Calculated properties

tetragonal diplatinum silicide, biaxially strained by +1.2% in the (100) plane by DFT (PBEsol) => V/N 16 Å^3/atom; vs experimental value: unstrained Pt2Si (I4/mmm): volume = 15.49 Å³/atom (diffraction)
Pb$_{2}$Sn$_{2}$MgCdS$_{6}$ [C2] by PET-OMAD-S (machine-learned potential) => ΔE$_{f}$ -0.7 eV per atom